Computed values

Task: estimate the r2SCAN result for monoclinic LaO4Ta.
Answer: ion-clamped dielectric constant 4.72, lowest zone-centre optical mode frequency 30 cm-1 and maximum phonon frequency ω_max at Γ (with NAC) 866 cm-1
As measured, LaO4Ta (P21/c) has an electronic permittivity of 4.63 (monoclinic P21/c, ceramic, 300 K, infrared reflectivity fit).

Q: What does r2SCAN give for betaII-FeLi2O4Si?
A: The incompressibility is 98 GPa.

Task: estimate the Boltzmann equation in r2SCAN result for HfSnO4 (P2/c) (temperature: 300).
Answer: average κL (r2SCAN, 300 K) 15.83 W m-1 K-1, smallest principal value of the lattice thermal conductivity tensor at 300 K from the Boltzmann transport equation with r²SCAN 12.79 W m-1 K-1, lattice thermal conductivity anisotropy ratio κ_max/κ_min at 300 K (BTE, r2SCAN) 1.42, average phonon linewidth-to-frequency ratio at 300 K from the Boltzmann transport equation with r2SCAN 1.08 % and fractional contribution of intermode tunnelling to κph at T = 300 K from the phonon Boltzmann equation in r2SCAN 1.94 %

Task: estimate the r2SCAN+rVV10 result for the (114) facet of MnSn4 intermetallic (#139).
Answer: surface energy σ 0.8 J m⁻²

Task: estimate the r2SCAN result for the (112) surface of Hf2ZrGeO8 (I-42m).
Answer: surface energy σ 1.6 J m⁻²

Q: What does r2SCAN give for ZnIn2SnO6 (zinc indium tin oxide) (#146)?
A: The shear modulus G is 62 GPa and the Young's modulus is 166 GPa.

Task: estimate the linear response in r2SCAN result for TmPdAl intermetallic (#62).
Answer: electron-phonon coupling constant λ 0.32

Q: What does HSE06, on the structure from r2SCANh, of the electrons alone, at long wavelengths give for Ca3Pb2O7 (Cmc21)?
A: The refractive index from the HSE06 hybrid functional is 2.080 and the optical birefringence from the HSE06 hybrid functional is 0.057.

Q: What does r2SCAN give for Th2NiC2 (I4/mmm)?
A: The E_f is -0.5 eV/atom.

Task: estimate the r2SCAN+U, with HSE06's ε∞ result for FeLaO6SnSr (#4).
Answer: maximum phonon frequency ω_max at Γ (with NAC) 709 cm-1

Task: estimate the HSE06 result for AgAlTe2 (silver aluminum telluride) (#122).
Answer: mean atomic volume 31 A^3/atom
Experiment gives it a volume of 29.31 Å³/atom (diffraction).

Task: estimate the r2SCAN, from the optical spectrum result for Y2Ge5 (Pmmn) (wavelength: 633, thickness: 10).
Answer: plasma frequency of the Drude term 4.95 eV

Q: What does r2SCAN give for Sc2Zr intermetallic (#12)?
A: The shear modulus G is 42 GPa and the Young's modulus is 103 GPa.

Q: What does r2SCAN+rVV10 give for B1 PbTe?
A: The E_f is -0.5 eV/atom.
When it is measured, the formation enthalpy is -0.364 eV/atom (NaCl type (B1), 298 K).

Q: What does r2SCANh give for O14P2Pb3WZn3 (#150)?
A: The static εr is 21.

Q: What does HSE06 give for TiSn3O8 (titanium tin oxide) (#71)?
A: The calculated electronic band gap is 3.8 eV.

Q: What does isotropic Eliashberg theory in r2SCAN give for Rh8Ir intermetallic (#139)?
A: The superconducting critical temperature Tc (isotropic Migdal–Eliashberg, r2SCAN) is 0.5 K.

Q: What does r2SCAN give for Zr2Ni2Cu intermetallic (#71)?
A: The shear modulus G is 50 GPa and the Young's modulus is 135 GPa.

Q: What does r2SCAN+rVV10 give for Ag2CdS3SeSi (#31)?
A: The net magnetic moment μ is 0.0 μB/atom.

Q: What does r2SCAN give for the (100) facet of ErNiSn intermetallic (#62) (spin-restricted)?
A: The surface energy σ is 1.4 J m⁻².

Q: What does r2SCAN+rVV10 give for the (311) facet of Ta3Ni7 intermetallic (#12) (spin-restricted)?
A: The WF is 4.9 eV.

Task: estimate the an optimally tuned hybrid result for two-layer pseudowollastonite (CaO3Si) (#15).
Answer: calculated electronic band gap 8.4 eV

Q: What does r2SCAN give for ZrRh intermetallic (#63)?
A: The net magnetic moment μ is 0.0 μB/atom.

Task: estimate the r2SCAN+rVV10 result for the (110) facet of RhPt3Sb8 (rhodium platinum antimonide) (#10).
Answer: surface energy σ 1.0 J m⁻²

Task: estimate the Boltzmann equation in the hybrid HSE06 result for fergusonite LaNbO4 (#15) (temperature: 300).
Answer: direction-averaged lattice thermal conductivity κ_lat at 300 K from the HSE06 phonon BTE 3.31 W m-1 K-1, lattice thermal conductivity along the least conductive direction at 300 K (BTE, HSE06) 3.03 W m-1 K-1, ratio of maximum to minimum directional lattice thermal conductivity at 300 K from the Boltzmann transport equation with HSE06 1.14, average phonon broadening relative to mode frequency at 300 K from the BTE with the HSE06 hybrid functional 2.84 % and HSE06 BTE fraction of phonon thermal conductivity arising from intermode tunneling at 300 K 12.86 %

Q: What does r2SCAN+rVV10 give for PbSiTe2 (#6)?
A: The shear modulus G is 15 GPa and the Young's modulus is 40 GPa.

Q: What does ensemble Monte Carlo (on r2SCAN's valleys corrected by HSE06) give for AgBiOSe (#129)?
A: The transient electron drift velocity averaged over the initial 50 nm at 100 kV/cm is 1.63 10⁷ cm/s and the drift velocity of electrons in an electric field of 100 kV/cm is 1.44 10⁷ cm/s.

Task: estimate the r2SCAN with spin-orbit coupling result for AcAs (actinium arsenide) (#225).
Answer: r2SCAN+SOC band gap 0.18 eV

Task: estimate the r2SCAN result for N2SiTi3 (#194).
Answer: relative width of the superconducting gap distribution on the Fermi surface in r2SCAN, with any spin-orbit coupling correction 61 %, λL (clean limit) 77 nm, intrinsic coherence length ξ0 (r²SCAN, SOC-corrected where applicable) 103 nm, λ⟨ω²⟩ (r2SCAN, with any SOC correction) 922 meV² and logarithmic moment ω_log of the Eliashberg spectral function at the r2SCAN level, after any spin-orbit correction 33.0 meV

Q: What does r2SCANh give for BaBi2O6 (barium bismuth oxide) (#162)?
A: The static εr is 11.

Q: What does r2SCAN with the gap of HSE06, with independent particles give for wurtzite GaSb (P63mc)?
A: The largest principal refractive index in the long-wavelength limit is 3.64 and the single-oscillator energy E0 is 3.0 eV.

Task: estimate the r2SCAN+rVV10 result for Ge2MgSb2 (#63).
Answer: shear modulus G 19 GPa and Young's modulus 49 GPa